Calculations on SbInO₃ (Pnma, #62) ([010], [001] shear strain component = +3.6%) with GW (G0W0 from r2SCAN) yield a calculated energy band gap of 2.85 eV. With M05-2X, we obtain for SiSn (I-4, #82) ((001) biaxial strain, ε = +1.6%) a calculated energy band gap of 2.45 eV. Calculations on Ti₂N₂O (Cmc2₁, #36) with GW (G0W0 from HSE06) yield a calculated energy band gap of 3.84 eV. Calculations on ZrSn₃S₅Te₃ (P3m1, #156) (0.5 GPa) with HSE06+D3(BJ) yield a calculated energy band gap of 0.00 eV. Calculations on CaZn₂Ga (R-3m, #166) (fixed CaCu₂Ga cell) with HSE06 yield a calculated energy band gap of 0.00 eV. Calculations on yttrium trifluoride (Pmmn, #59) with PBEsol yield a calculated energy band gap of 6.86 eV. Calculations on IrCoGa₂ (P4/mmm, #123) with r2SCAN+SOC yield a calculated energy band gap of 0.00 eV. With DD-r2SCANH, we obtain for Rb2SiSb2 (Ibam) (+0.5% biaxial strain in the (010) plane) a calculated energy band gap of 1.55 eV. With PBEsol, we obtain for Cu₅Ge (C2/m, #12) ((100) biaxial strain, ε = -2.4%) a calculated energy band gap of 0.00 eV. With DD-r2SCANH, we obtain for C₆H₉N₃S₂ (P2₁, #4) (biaxially strained by +3% in the (001) plane, cell otherwise fixed) a calculated energy band gap of 4.33 eV. With HSE06+D3(BJ), we obtain for InGaS₃ (Cmc2₁, #36) (biaxially strained by +2.4% in the (010) plane, cell otherwise fixed) a calculated energy band gap of 2.50 eV. In experiments on unstrained InGaS3 (P61), the band gap is 2.73 eV (imaging spectroscopic ellipsometry). With r2SCAN+rVV10, we obtain for C15 HfNi2 (Fd-3m) a calculated energy band gap of 0.00 eV. With LDA, we obtain for BaMgZn₂ (R3m, #160) a calculated energy band gap of 0.00 eV. Calculations on CdMn₂GeO₆ (R3, #146) (fixed MgMn₂GeO₆ cell) with PBEsol yield a calculated energy band gap of 0.00 eV. Calculations on MnTiSb₂ (P-3m1, #164) with HSE12 yield a calculated energy band gap of 0.00 eV. With PBEsol+D3(BJ), we obtain for AuPTe2 (Pm) a calculated energy band gap of 0.00 eV. With HSE06, we obtain for Al₅C₃N (P6₃mc, #186) a calculated energy band gap of 1.64 eV. Measurements on Al5C3N (alloy, P63/mmc) find a band gap of 2.2 eV. Calculations on Sc2S3 (Fddd) (at 1 GPa) with PBEsol yield a calculated energy band gap of 0.76 eV. Experiment gives Sc2S3 (Fddd) at ambient pressure a band gap of 2.8 eV. Calculations on Ba₂AsTaO₆ (Fm-3m, #225) with PBEsol (remark: doubtful: two programs disagree under PBEsol) yield a calculated energy band gap of 2.19 eV. Calculations on cadmium(II) oxide (P3m1, #156) with HSE06 yield a calculated energy band gap of 1.06 eV. When CdO (Fm-3m) is measured, the optical gap is 2.5 eV. With MVS, we obtain for NbWGaC (Pm, #6) a calculated energy band gap of 0.00 eV. Calculations on PbMnWO₆ (P312, #149) (fixed BaMnWO₆ cell) with PBEsol yield a calculated energy band gap of 1.50 eV. Calculations on C10H15N3O8 (P1) (at 4 GPa) with DD-RSH-CAM yield a calculated energy band gap of 7.64 eV. With HSE12s, we obtain for titanium tritelluride (P4/mmm, #123) a calculated energy band gap of 0.00 eV.